Computed values

| Formula | Symmetry | Case | Theory | Result | experimental value |
|---|---|---|---|---|---|
| Ge | - | - | GGA-PBE | a 5.767 angstrom; calculated density 5.031 g cm⁻³; mean nearest-neighbour (NN) spacing 2.497 angstrom; mean interatomic distance between germanium and its 4 nearest neighbouring atoms 2.497 angstrom | a = 5.658 Å (diamond, single crystal, 298 K, undoped), density 5.32 g/cm³ (diamond, 298 K) |
| nickel titanium silicide (Ni4TiSi3) | R3 | - | r²SCAN | a 6.120 angstrom; lattice parameter c 8.705 angstrom; calculated density 6.474 g cm⁻³; mean nearest-neighbour (NN) spacing 2.365 angstrom; mean interatomic distance between titanium and its 7 nearest neighbouring atoms 2.547 angstrom | - |
| loellingite FeAs2 | - | - | r²SCAN | a 5.250 angstrom; lattice parameter b 5.966 angstrom; lattice parameter c 2.873 angstrom; calculated density 7.592 g cm⁻³; mean nearest-neighbour (NN) spacing 2.360 angstrom; shortest nearest-neighbor distance 2.360 angstrom | a = 5.301, b = 5.986, c = 2.882 Å (diffraction, on the paper's own axes), density 7.4 g/cm³ (loellingite) |
| zirconium sulfide (ZrS2) | - | two-dimensional crystal | GGA-PBEsol | a 3.628 angstrom; z_max − z_min of the atomic positions 2.899 angstrom | - |